Task: estimate the HSE result for In6S7 (indium sulfide) [P21/m, No. 11].
Answer: mean atomic volume 24 Å3/atom
In the lab, it shows a volume of 22.86 Å³/atom (diffraction).

Task: estimate the vdW-DF2 result for Bi12SiO20 [I23, No. 197].
Answer: polycrystalline shear modulus G 25.4 GPa, isotropic Young's modulus 65.2 GPa, isotropic transverse contraction ratio 0.284, stiffness matrix element C11 101 GPa, stiffness matrix element C12 24.9 GPa and stiffness matrix element C13 24.9 GPa
Experiment gives it a shear modulus of 33 GPa, a Young's modulus of 84 GPa, a Poisson's ratio of 0.28, a C11 of 129 GPa (sillenite) and a C12 of 30.2 GPa.

Q: What does LC-ωPBE give for K2Mn(SO4)2·2H2O [P-1, No. 2] (geometry: r2SCAN+U)?
A: The calculated minimum direct band gap is 11.68 eV.

Q: What does DD-r2SCANH with spin-orbit coupling give for Li(H2SeO3)(HSeO3) [Pc, No. 7] (structure relaxed at the r²SCAN level)?
A: The calculated energy band gap is 7.6 eV.
When it is measured, the optical gap is 4.9 eV (single crystal, 293 K, optical absorption edge).